Simulation summary

trigonal Rh2In2Sn [P-3m1, No. 164] by SevenNet-l3i5 (machine-learned potential) -> cell volume per atom 20.1 Å3/atom
tetragonal CsRb2TcO4 [I-4, No. 82] by DFT-PBEsol -> cell volume per atom 22.0 Å3/atom
tetragonal CaS2 [I4/mcm, No. 140] by DFT (r2SCAN) -> cell volume per atom 21.0 Å3/atom
monoclinic PdPt3Sn4 [Pm, No. 6] by DFT-PBEsol -> cell volume per atom 19.2 Å3/atom
tetragonal CaLa2Li3 [P4/mmm, No. 123] by SevenNet-0 (machine-learned potential) -> cell volume per atom 29.0 Å3/atom
orthorhombic K2CaCdBiSb [I212121, No. 24] by DFT (r2SCAN) -> cell volume per atom 35.6 Å3/atom
hexagonal Na3Ca3AsSb2 [P-62m, No. 189] by DFT (r2SCAN) -> cell volume per atom 27.4 Å3/atom
V2S5 [P21/m], -0.5% biaxial strain in the (001) plane by rVV10 -> cell volume per atom 20.8 Å3/atom
trigonal Y3PBi2 [P-3m1, No. 164] by r2SCAN+SOC -> cell volume per atom 28.2 Å3/atom
monoclinic Pb4SSe2Te [P2/m, No. 10], ε_biax = -1.6% in the (001) plane by BEEF-vdW -> cell volume per atom 31.0 Å3/atom
monoclinic InAlTe2 [C2/m, No. 12] by SevenNet-0 (machine-learned potential) -> cell volume per atom 29.5 Å3/atom
cubic Mn2CrSn [F-43m, No. 216] by optB88-vdW (remark: doubtful) -> cell volume per atom 14.3 Å3/atom
Rb5CuSbAs [R3m] by hybrid DFT (HSE06) -> cell volume per atom 38.1 Å3/atom
tetragonal B3N2P [I-4m2, No. 119], at 10 gigapascals by DFT-PBEsol -> cell volume per atom 7.3 Å3/atom
delafossite LaCuO2, ε_biax = -1.2% in the (0001) plane by rev-vdW-DF2 -> cell volume per atom 18.2 Å3/atom [experimental value: unstrained LaCuO2 (R-3m): volume 18.10 Å³/atom (diffraction)]
cubic Ba2RuInO6 [Fm-3m, No. 225], ε_biax = +1% in the (111) plane by DFT-PBEsol (remark: not the ground state) -> cell volume per atom 13.8 Å3/atom [experimental value: unstrained Ba2RuInO6 (P-3m1): volume 14.34 Å³/atom (diffraction)]
Ga3NP2 [C222] by hybrid DFT (HSE06) -> cell volume per atom 17.0 Å3/atom
monoclinic Ga2Te2BrI [Cm, No. 8] by r2SCAN+D3(BJ) -> cell volume per atom 34.1 Å3/atom
orthorhombic VPd [Pmma, No. 51], -0.75% uniaxial strain parallel to [100] by optPBE-vdW -> cell volume per atom 14.3 Å3/atom
AlCl3 [R-3c] by hybrid DFT (HSE06) -> cell volume per atom 20.6 Å3/atom [experimental value: AlCl3 (C2/m): volume 22.09 Å³/atom (diffraction)]
C11b Cr2Al [I4/mmm], +1.6% biaxial strain in the (110) plane by MS2 -> cell volume per atom 12.5 Å3/atom
cubic MnCo2Sn [Fm-3m, No. 225], ε_biax = +1.5% in the (001) plane by hybrid DFT (HSE06) (remark: doubtful) -> cell volume per atom 15.2 Å3/atom [experimental value: unstrained MnCo2Sn (Fm-3m): volume 13.57 Å³/atom (diffraction)]
tetragonal TiZr3Pd2 [P4mm, No. 99] by DFT-PBEsol -> cell volume per atom 18.5 Å3/atom
4H-Ag, +1.2% uniaxial strain parallel to [11-20] by r2SCAN+D3(BJ) -> cell volume per atom 17.0 Å3/atom [experimental value: unstrained Ag (P63/mmc): volume 18.04 Å³/atom (diffraction)]
monoclinic K2AcLaSe4 [P2/m, No. 10] by MACE-MPA-0 (machine-learned potential) -> cell volume per atom 34.2 Å3/atom
KAs [Cmcm] by DFT-PBEsol -> cell volume per atom 31.1 Å3/atom [experimental value: KAs (P212121): volume 34.11 Å³/atom (diffraction)]
tetragonal In2AsN [P4/mmm, No. 123], at 4 gigapascals by DFT (r2SCAN) -> cell volume per atom 17.5 Å3/atom
TaRhNiAu [I-4m2] by MACE-MPA-0 (machine-learned potential) -> cell volume per atom 14.9 Å3/atom
tetragonal ZrVP [I4/mmm, No. 139] by DFT-PBEsol -> cell volume per atom 15.0 Å3/atom [experimental value: ZrVP (Pnma): volume 15.39 Å³/atom (diffraction)]
LaYO4 [P1], +3% biaxial strain in the (010) plane by DFT (r2SCAN) -> cell volume per atom 14.7 Å3/atom
BeCdZnTe2Se [C2] by DFT-PBEsol -> cell volume per atom 25.8 Å3/atom
tetragonal Mn2AlSi [I4mm, No. 107] by PET-OMat-S (machine-learned potential) -> cell volume per atom 13.0 Å3/atom